DFT results

Within r2SCAN meta-GGA, KO$_2$Cl in #63 is found to have a mass density of 2.478 g/cm3, a mean nearest-neighbour distance of 1.881 angstrom, an a of 6.149 angstrom, a lattice parameter b of 6.330 angstrom, a lattice constant c of 7.336 angstrom and an avg. NN distance at the K site (8 neighbors) of 2.916 angstrom. Measurements on it find a = 6.145, b = 6.38, c = 7.375 Å (293 K, diffraction, on the paper's own axes). PtRhSi in #216 was studied in GGA-PBEsol, where its enthalpy of formation equals -0.8 eV per atom. Within GGA-PBEsol, RbBaHgBi in #216 is found to have a c$_{44}$ of 17.09 GPa, a Poisson's ratio ν$_H$ in the Hill approximation of 0.246, a speed of sound (longitudinal, polycrystalline) of 2.430 km/s, a speed of sound (shear waves, polycrystal) of 1.410 km/s and a θ$_D$ from elastic constants of 139.8 K. Within DFT-LDA, MgB$_2$SeS$_3$ in #8 (+1.5% equibiaxial strain in (100)) is found to have a strain energy of 2.673 meV atom⁻¹ and an average in-plane normal stress (+ tensile, − compressive) of 1.745 GPa. CaInSCl in #160 was studied in HSE06 hybrid DFT, where its calculated smallest valence-to-conduction band gap at the same k-point equals 3.248 eV. Within DFT-LDA, Tl$_2$PdO$_2$ in #36 (remark: doubtful: it includes the strain energy of another functional's geometry) is found to have an enthalpy of formation of -0.7 eV per atom. Within HSE06 hybrid DFT, BiSbGeO$_5$ in #8 is found to have a calculated smallest valence-to-conduction band gap at the same k-point of 3.627 eV. In$_2$SnSTe$_2$ in #156 was studied in PET-MAD-S 1.6 (machine-learned potential), where its wavenumber of the lowest-lying optical phonon at the Brillouin zone centre (negative if imaginary) equals 48.15 cm⁻¹.